ThPTe (P4/nmm)
functional: PBEsol
cell volume per atom: 25.3 Å³/atom

Co4Ru (C2/m)
functional: PET-OMat-S (machine-learned potential)
cell volume per atom: 11.5 Å³/atom

Cu2Sb-type MnAlGe (P4/nmm)
functional: PET-OMat-S (machine-learned potential)
cell volume per atom: 14.9 Å³/atom
observed: volume = 15.15 Å³/atom (diffraction)

AlAu2Mg (P63/mmc)
functional: PBE
cell volume per atom: 18.4 Å³/atom